When tetragonal SrCu2O2 (I4_1/amd) ((001) biaxial strain, ε = +0.5%) is calculated with AM05, the calculated lowest direct bandgap is 1.809 eV. Measurements on SrCu2O2 (I41/amd) find an optical gap of 3.34 eV (at an unstated temperature, by spectroscopic ellipsometry, on a polycrystal).
We ran vdW-DF2 on orthorhombic RbLiBr2 (Immm) (uniaxial strain ∥ [100]: -1.5%) and found that its calculated lowest direct bandgap is 3.910 eV.
When hexagonal strontium monoxide (SrO) (P6_3/mmc) is calculated with LDA, the calculated lowest direct bandgap is 3.179 eV. Experimentally, SrO (NaCl structure, Fm-3m) has a smallest direct gap of 5.79 eV (2 K, at X).
When orthorhombic Sr2HfS4 (Pbam) (uniaxial strain ∥ [010]: -1%) is calculated with GW (G0W0 from HSE06), the calculated lowest direct bandgap is 2.888 eV.
When tetragonal YScGa2N4 (P4mm) is calculated with PBEsol, the calculated lowest direct bandgap is 0.420 eV.
When rhombohedral Ba2LaTaS6 (R-3) is calculated with DSH, the calculated lowest direct bandgap is 2.308 eV.
We ran mBJ on trigonal BeZn5Se6 (P3m1) and found that its calculated lowest direct bandgap is 2.975 eV.
We ran HSE06 on PbO (Fm-3m) and found that its calculated lowest direct bandgap is 0.172 eV. Experimentally, PbO (P4/nmm) has a smallest direct gap of 2.84 eV (300 K, optical absorption).